DFT results

When Fe1 Mn1 Pt2 (#47) (double counting: fixed, kelvin: 600) is calculated with PBEsol+DMFT at 600 K with a fixed double counting, the magnetic-ion contribution to the states at the poorer edge of the DMFT gap (0 if there is no gap or a wide band sets it) is 0.0 %. We ran r2SCAN+rVV10 on In1 K1 Se2 (#166) and found that its mass density is 4.82 g cm⁻³, its E_compound − E_competing phases is 45 meV/atom and its E_coh per atom is 3.31 eV per atom. We ran HSE06 hybrid DFT on Ga1 H4 In1 Rb2 (#12) and found that its calculated band-gap energy is 1.5 eV. We ran r2SCAN+U on perovskite CdVO3 (Pnma) and found that its mass density is 6.58 g cm⁻³ and its E_compound − E_competing phases is 45 meV/atom. We ran r2SCAN+rVV10 on Al2 K1 Li1 S4 (#4) and found that its volume is 23 Å^3/atom. When Cl1 O3 Sc1 Sr2 (#129) is calculated with r2SCAN meta-GGA, the volume is 17 Å^3/atom. We ran DFT (PBE) on Ag1 La1 Si1 (#109) and found that its volume is 24 Å^3/atom. When Al2 Be1 S4 (#227) is calculated with r2SCAN meta-GGA, the calculated band-gap energy is 2.7 eV. We ran r2SCANh on Ni3TeO6 (nickel orthotellurate) (#146) and found that its maximum local magnetic moment is 1.69 μB, its spontaneous magnetization is 0.00 T and its energy gain of the FM state over the most stable alternative spin configuration is -10 meV per magnetic atom. As measured, Ni3TeO6 (R3) has an ordered moment of 1.93 μB (for Ni, 1.5 K, neutron powder diffraction). When NiBe (nickel beryllide) (#227) is calculated with r2SCAN meta-GGA, the mass density is 6.12 g cm⁻³, the E_compound − E_competing phases is 275 meV/atom, the E_coh per atom is 4.41 eV per atom and the electronic density of states at the Fermi level N(EF) is 0.49 per eV per atom. As measured, NiBe (B2, Pm-3m) has a density of 6.25 g/cm³. When Li2 Mn1 S2 (#24) is calculated with r2SCAN meta-GGA, the energy gain of the FM state over the most stable alternative spin configuration is -123 meV per magnetic atom. We ran r2SCAN meta-GGA on Sc3Hf2AuGa3 (P63/mcm) and found that its mass density is 8.42 g cm⁻³, its E_compound − E_competing phases is 115 meV/atom, its E_coh per atom is 4.63 eV per atom and its electronic density of states at the Fermi level N(EF) is 1.04 per eV per atom. When Ca1 Fe1 O5 P1 (#15) is calculated with r2SCAN meta-GGA, the maximum local magnetic moment is 3.66 μB, the spontaneous magnetization is 0.00 T and the energy gain of the FM state over the most stable alternative spin configuration is -229 meV per magnetic atom. We ran HSE06 hybrid DFT on As2 Li9 Sb1 (#71) and found that its calculated band-gap energy is 1.5 eV. When MgAl2H8 (P2) is calculated with vdW-DF-cx, the volume is 9 Å^3/atom. When F5 Ni1 Sr1 (#12) is calculated with r2SCAN+U, the mass density is 4.63 g cm⁻³ and the E_compound − E_competing phases is 6 meV/atom.